{"formula": "Sb2Se2Te", "sg": "R-3m", "xc": "r²SCAN+rVV10", "average volume per atom [Å³/atom]": 28.9, "lab value": "Sb2Se2Te (R3m): volume = 28.79 Å³/atom (diffraction)"}
{"formula": "Al1 Ni3", "sg": "I4/mmm, No. 139", "xc": "HSE06 hybrid DFT", "DOS near EF (about ±0.2 eV) [states/eV per atom]": 0.457, "⟨vF⟩ [10⁵ m/s]": 4.495}
{"formula": "F6 Ni1 P1 Rb1", "sg": "P3, No. 143", "xc": "HSE06 hybrid DFT", "highest spin magnetic moment among all atomic sites [μB]": 1.720}
{"formula": "Cu2 Ge1 Hg1 S2 Te2", "sg": "C2, No. 5", "case": "biaxially strained by +1% in the (010) plane", "xc": "PET-OMat-S (machine-learned potential)", "remark": "without LO-TO splitting", "top zone-centre optical mode [cm⁻¹]": 305}
{"formula": "Bi1 Sc4 Te4", "sg": "C2/m, No. 12", "xc": "DFT (PBEsol)", "remark": "without LO-TO splitting", "top zone-centre optical mode [cm⁻¹]": 229}
{"formula": "Ge1 Mo6 Sn1", "sg": "Pm3̄, No. 200", "xc": "PET-OMAD-S (machine-learned potential)", "G_Hill [GPa]": 118.5, "VRH Young's modulus [GPa]": 303.4, "highest phonon frequency at q = 0 for the cell used in the calculation [cm⁻¹]": 259.6, "ΔE_mix vs. Pm3̄n Mo₃Ge and Pm3̄n Mo₃Sn [meV atom⁻¹]": 18.54, "VRH Poisson's ratio": 0.280, "polycrystalline longitudinal sound velocity [km s⁻¹]": 6.144}
{"formula": "Hf1 Si1 Ti1", "sg": "P4/nmm, No. 129", "xc": "HSE06 hybrid DFT", "DOS near EF (about ±0.2 eV) [states/eV per atom]": 0.618}
{"formula": "Lu1 O8 Sc1 V2", "sg": "I4̄m2, No. 119", "xc": "DFT (PBEsol)", "C13 [GPa]": 99.59, "C33 [GPa]": 315.9, "C44 [GPa]": 40.20, "VRH Poisson's ratio": 0.344, "polycrystalline longitudinal sound velocity [km s⁻¹]": 6.593, "S-wave velocity of the polycrystalline material [km s⁻¹]": 3.218}